PdPt5Ge3 (Amm2) was studied in r2SCAN+SOC, where its cell volume per atom equals 15.4 Å³/atom.
Ni7Pt2Co2 (C2/m) was studied in PET-OMat-S (machine-learned potential), where its cell volume per atom equals 11.8 Å³/atom.
Within r2SCAN meta-GGA, Ag2Mg2SrBa (Fmm2) is found to have a cell volume per atom of 30.1 Å³/atom.
Within DFT (PBEsol), AuIrBa2Ge (P4/nmm) is found to have a cell volume per atom of 30.0 Å³/atom.
Within DFT (PBEsol), Bi4Sc5Se (I4/mmm) is found to have a cell volume per atom of 24.9 Å³/atom.
Within MEAM (force field), Mn2Fe2Co (Cm) is found to have a cell volume per atom of 11.8 Å³/atom.
InGa3As4 (Pm-3m) was studied in MACE-MPA-0 (machine-learned potential), where its cell volume per atom equals 20.3 Å³/atom.
Cd3STe2 (P3m1) was studied in Stillinger-Weber (force field), where its cell volume per atom equals 30.7 Å³/atom.
RhNaSe2 (R-3m) was studied in PET-OMat-S (machine-learned potential), where its cell volume per atom equals 20.9 Å³/atom.
Within DFT (PBEsol), MgRaPH (P3m1) is found to have a cell volume per atom of 21.9 Å³/atom.
Within rev-vdW-DF2, Hf2TeS3Cl4 (Cm) is found to have a cell volume per atom of 24.1 Å³/atom.
RhPtCu2 (R3m) was studied in r2SCAN meta-GGA, where its cell volume per atom equals 13.3 Å³/atom.
Within DFT (PBEsol), PtSrSi (P4/nmm) is found to have a cell volume per atom of 22.9 Å³/atom.
Ga6NiLa2 (Fm-3m) was studied in DFT (PBEsol), where its cell volume per atom equals 19.1 Å³/atom.
CdZnMg2Te4 (I-4) was studied in PET-OMat-S+D3(BJ) (machine-learned potential), where its cell volume per atom equals 32.2 Å³/atom.
Within r2SCAN+rVV10, WGeSi (Fmm2) is found to have a cell volume per atom of 14.1 Å³/atom.
CoUBa2O6 (Fm-3m) was studied in HSE06 hybrid DFT, where its cell volume per atom equals 14.5 Å³/atom.
Within CHGNet 0.3.0 (machine-learned potential), Fe6MgGe6 (P6/mmm) is found to have a cell volume per atom of 13.7 Å³/atom. Experimentally, Fe6MgGe6 (P6/mmm) has a volume of 13.76 Å³/atom (diffraction).
Hg4CdSeSTe3 (Pm) was studied in Stillinger-Weber (force field), where its cell volume per atom equals 30.7 Å³/atom.
Within r2SCAN meta-GGA, MgGa2 (P63/mmc) is found to have a cell volume per atom of 18.4 Å³/atom. When MgGa2 (P63/mmc) is measured, the volume is 19.01 Å³/atom (diffraction).
Within r2SCAN meta-GGA, Ga6ScY5La3 (F222) is found to have a cell volume per atom of 27.0 Å³/atom.
Within DFT (PBEsol), NbNiSi2 (P4/nmm) is found to have a cell volume per atom of 13.6 Å³/atom.
Within DFT (PBEsol), SnPd3La (Imma) is found to have a cell volume per atom of 20.1 Å³/atom.
Within r2SCAN meta-GGA, LaSbO4 (I4_1/a) is found to have a cell volume per atom of 14.3 Å³/atom.
Bi2PdCs2 (Cmcm) was studied in DFT (PBEsol), where its cell volume per atom equals 39.5 Å³/atom.
Within r2SCAN meta-GGA, Hf2Cu2In2SeS5 (Pm) is found to have a cell volume per atom of 22.4 Å³/atom.
PtCo3Hf12 (Fm-3) was studied in BEEF-vdW, where its cell volume per atom equals 19.1 Å³/atom.
Within EAM (force field), Cu3Co2Ti3 (P-62m) is found to have a cell volume per atom of 14.4 Å³/atom.
Bi4SeTe5 (P2/m) was studied in PET-OMat-S+D3(BJ) (machine-learned potential), where its cell volume per atom equals 32.8 Å³/atom.
AlCo6Fe5 (Immm) was studied in EAM (force field), where its cell volume per atom equals 11.6 Å³/atom.
Within EAM (force field), W3Au (Pm-3n) is found to have a cell volume per atom of 17.1 Å³/atom.
Within DFT (PBEsol), Sc3Se (I-4) is found to have a cell volume per atom of 20.4 Å³/atom.